First-principles data

We ran r²SCAN on Mn2BiO5 (Pbam, No. 55) and found that its atomic volume is 11.6 Å³/atom. Experimentally, it has a volume of 11.59 Å³/atom (diffraction). When Fe21W2B6 (Fm-3m, No. 225) is calculated with r²SCAN, the atomic volume is 10.4 Å³/atom.